Calculated properties

| Crystal | Symmetry | Case | Method | Remark | Result | experiment |
|---|---|---|---|---|---|---|
| Fe2NiAl | F-43m | - | DFT-PBE | - | maximum local moment m<sub>max</sub> 2.63 μB; saturation magnetization 1.19 T; spin polarization ratio at the Fermi energy (absolute value) 2 %; ferromagnetic stabilization energy relative to the lowest competing magnetic order 55 meV per magnetic atom | saturation moment per atom 1.115 μB (inverse Heusler, Hg2CuTi type, SQUID magnetometry) |
| 1T-ZrS<sub>2</sub> | P-3m1 | - | hybrid DFT (HSE06) | - | calculated minimum direct energy gap 2.38 eV | - |
| PbMn<sub>2</sub>O<sub>4</sub> | Ama2 | transition: Néel | r²SCAN+U+rVV10 fit to orders | - | Curie-Weiss temperature from energy mapping -52 K; magnon bandwidth W from a fit to the energies of magnetic configurations 17 meV; spin-wave speed c from a spin model fitted to the energies of magnetic orderings 4.5 km s⁻¹ | - |
| Sr2Bi2O2Se3 | C2/m | - | hybrid DFT (HSE06) | - | calculated electronic band gap 1.64 eV | - |
| NbTeBr<sub>2</sub>Cl | P2/c | - | r²SCAN+D4 | - | total magnetic moment per atom 0.00 μB/atom | - |
| KTaO<sub>3</sub> | Ima2 | - | hybrid DFT (HSE06) | - | calculated minimum direct energy gap 5.39 eV | KTaO3 (Pm-3m): smallest direct gap 4.15 eV (295 K, spectroscopic ellipsometry) |
| Sr<sub>2</sub>Rh<sub>3</sub>ZnP<sub>4</sub> | C222 | - | DFT (r2SCAN) | - | ρ 6.00 g/cm3; E<sub>compound</sub> − E<sub>competing</sub> phases 151 meV per atom; cohesive energy (E<sub>coh</sub>) 4.38 eV atom⁻¹; DOS at E<sub>F</sub> 0.60 per eV per atom | - |
| UON | P4/nmm | - | DFT (r2SCAN) | - | calculated electronic band gap 0.00 eV | - |
| Pd<sub>3</sub>S | Cmcm | - | DFT (r2SCAN) | - | calculated electronic band gap 0.00 eV | - |
| Sm<sub>4</sub>Mn<sub>2</sub>FeB<sub>6</sub> | R-3m | - | DFT (r2SCAN) | 4f moments left out | maximum local moment m<sub>max</sub> 3.29 μB; saturation magnetization 0.00 T; spin polarization ratio at the Fermi energy (absolute value) 0.0 %; ferromagnetic stabilization energy relative to the lowest competing magnetic order -26.4 meV per magnetic atom | - |
| NaAuS<sub>4</sub>O<sub>14</sub> | P2<sub>1</sub>/c | - | DD-r²SCANH with spin-orbit coupling | - | DD-r2SCANH minimum direct gap minus fundamental gap 0.00 eV | - |
| BaPtP | P2<sub>1</sub>3 | - | DFT (r2SCAN) | - | formation energy from the elements -1.26 eV atom⁻¹ | - |
| MgBe<sub>2</sub>O<sub>3</sub> | Cmc2<sub>1</sub> | - | AFQMC on cohesion (with the RPA's size correction) | - | E<sub>coh</sub> (AFQMC) 5.80 eV atom⁻¹; correlation fraction of the cohesive energy (E<sub>coh</sub>^corr/E<sub>coh</sub>) 26 % | - |
| Ag<sub>3</sub>NiCl<sub>8</sub> | P-3 | - | r²SCAN+U | - | formation energy from the elements -0.61 eV atom⁻¹ | - |
| Lu<sub>2</sub>AgNbO<sub>6</sub> | Pnnm | - | hybrid DFT (HSE06) | - | calculated electronic band gap 3.85 eV | - |
| SrTa<sub>2</sub>O<sub>6</sub> | Pbam | - | DD-r²SCANH with spin-orbit coupling | - | calculated electronic band gap 5.58 eV | SrTa2O6 (phase not stated): band gap 4.4 eV (powder) |